* orthorhombic La4RuIr(100) surface (space group Cmmm, orthorhombic), 4.7 Å thick: r2SCAN meta-GGA E_vac − E_F 2.80 eV
* Mg3Y3Ir2Al (space group P31m), Pd substituting for Ir, 1 in 6: vdW-DF3-opt2 density of states within about 0.4 eV of the Fermi energy 0.632 states/eV per atom
* triclinic Fe4Pt4Ni5 (space group P-1, triclinic): DFT (PBEsol) cell length a 3.654 Å, b-axis lattice constant 6.874 Å, unit cell dimension c 6.875 Å
* orthorhombic ScMnSi (space group Pnma, orthorhombic): r2SCAN meta-GGA magnetization M 1.10 μ_B/atom
* Cd7ZnSe8 (space group Cm), Cl substituting for Se (site 1 of 8), 1 in 16: HSE06 hybrid DFT computed widest gap in the density of states around E_F 1.350 eV, computed occupied-unoccupied gap 0.000 eV
* rhombohedral Fr4ZnP2 (space group R-3m, rhombohedral), silicon-for-phosphorus substitution (Si_P), 1-in-8 replacement: r2SCAN meta-GGA cell length a 6.316 Å, unit cell dimension c 28.00 Å, mean nearest-neighbor distance d_NN of the dopant site 2.308 Å, lattice volume change on a per-atom basis 1.498 %
* monoclinic Ag2GeS3 (space group Cm, monoclinic): rMS-RPBEl computed widest gap in the density of states around E_F 0.725 eV, computed occupied-unoccupied gap 0.725 eV; vs experiment: Ag2GeS3 (Cmc21): band gap 1.98 eV (optical absorption edge)
* La4GeAsS2 (space group P2/m), neutral La vacancy (next to 1 As, 2 Ge and 3 S), 32-atom cell: optPBE-vdW density of states within about 0.4 eV of the Fermi energy 0.354 states/eV per atom
* trigonal CoNi3Cu2(11-20) surface (space group P3m1, trigonal), 4.9 Å thick: r2SCAN+rVV10 E_vac − E_F 4.43 eV
* monoclinic Y4SiPTe2 (space group P2/m, monoclinic), neutral vacancy on the yttrium sublattice (V_Y) (next to 2 P, 1 Si and 3 Te), relative to the pure elements, supercell of 32 atoms: r2SCAN meta-GGA formation energy E_f 3.59 eV
* Cu3V2O8 (space group P21/c), Ta substituting for V, 1 in 4: r2SCAN meta-GGA (remark: not the ground state) cell length a 6.257 Å, b-axis lattice constant 8.024 Å, unit cell dimension c 6.500 Å, average distance from the dopant site to its 4 nearest neighbors 1.858 Å, lattice volume change on a per-atom basis 2.694 %
* rhombohedral ordered SnSi2.5Ge0.5C3 (space group R3m, rhombohedral), boron-for-carbon substitution (B_C) (site 6 of 6), B doping level: 5.56%: DFT (PBEsol) density of states within about 0.4 eV of the Fermi energy 0.102 states/eV per atom
* Ag3Te2 (space group P-421m), (001) surface, 15.4 Å film: DFT (PBEsol) density of states within about 0.2 eV of the Fermi energy 0.655 states/eV per atom
* cubic ordered Hf0.5Ti0.5Ni2 (space group F-43m, cubic), cobalt-for-nickel substitution (Co_Ni), 1-in-16 replacement: r2SCAN meta-GGA cell length a 6.754 Å, average distance from the dopant site to its 6 nearest neighbors 2.384 Å, lattice volume change on a per-atom basis -0.163 %
* Li2NiO2, (0001) thin film, with a thickness of about 10 Å: HSE06 hybrid DFT electron affinity (EA) 0.81 eV
* orthorhombic Zr2PtSi2Ge(100) surface (space group Pmn21, orthorhombic), 6.0 Å thick: r2SCAN meta-GGA computed band gap 0.00 eV
* tetragonal NbRu2Cu (space group P4/mmm, tetragonal), neutral antisite copper on the niobium sublattice (Cu_Nb), supercell of 32 atoms: BEEF-vdW density of states within about 0.4 eV of the Fermi energy 1.046 states/eV per atom
* tetragonal SrCu2O2 (space group I41/amd, tetragonal), iridium-for-strontium substitution (Ir_Sr), Ir doping level: 10%: HSE06 hybrid DFT (remark: doubtful) computed widest gap in the density of states around E_F 1.215 eV; vs experiment: undoped SrCu2O2 (I41/amd): band gap 3.3 eV
* monoclinic Cs2Ga2AsPO (space group Cm, monoclinic): DFT (PBEsol) compression modulus 32 GPa
* In5AlAs6 (space group P31m), (10-10) surface, 6.4 Å film: r2SCAN meta-GGA VBM depth below vacuum 5.41 eV
* tetragonal Au3SnSb2(100) surface (space group I4/mmm, tetragonal), 6.0 Å thick: r2SCAN+SOC (remark: doubtful: it includes the strain energy of another functional's geometry) surface energy σ 0.63 J m⁻²
* BaZnGa (space group Pnma), (010) surface, 9.7 Å film: vdW-DF-cx (remark: doubtful: it includes the strain energy of another functional's geometry) surface energy σ 0.97 J m⁻²
* Ag5Al3, (100) film, about 9 Å thick ({103} on the underlying tetragonal axes), with Au for the outermost Ag: HSE06 hybrid DFT E_vac − E_F 4.52 eV
* GeSbTe3, P substituting for Sb in a sheet, 1 in 8: HSE06 hybrid DFT E_vac − E_F 5.05 eV
* monoclinic MgPb2SnSe2S2 (space group P21/m, monoclinic): DFT (PBEsol) mean bond length at the Mg site for 6-fold coordination 2.736 Å
* PdF5 (space group C2/c), neutral F interstitial, 36-atom cell, Pd-rich: HSE06+D3(BJ) (remark: doubtful: it includes the strain energy of another functional's geometry) formation energy E_f 1.33 eV
* monoclinic Pt2GaSi (space group P21/m, monoclinic): PET-MAD-S 1.6 (machine-learned potential) compression modulus 146 GPa
* tetragonal Rh2PdSb (space group I4/mmm, tetragonal): DFT (PBEsol) density of states within about 0.4 eV of the Fermi energy 0.944 states/eV per atom
* Nb2Sn2S7Se (space group P3m1), neutral S-on-Sn antisite (site 2 of 2), 36-atom cell: BEEF-vdW density of states within about 0.4 eV of the Fermi energy 0.346 states/eV per atom
* BaMg2Au, (001) thin film, around 13 Å in thickness, indices relative to the ordered structure's axes, outermost Mg exchanged for Li: SG4 density of states within about 0.2 eV of the Fermi energy 0.651 states/eV per atom
* MgScGa (space group P31m), Sn substituting for Ga (next to 6 Mg and 3 Sc), 1 in 9: HSE06 hybrid DFT density of states within about 0.4 eV of the Fermi energy 0.391 states/eV per atom
* hexagonal Nb5Si4 (space group P63/mcm, hexagonal), lead-for-silicon substitution (Pb_Si) (8-fold site), 1-in-16 replacement: r2SCAN meta-GGA density of states within about 0.4 eV of the Fermi energy 0.548 states/eV per atom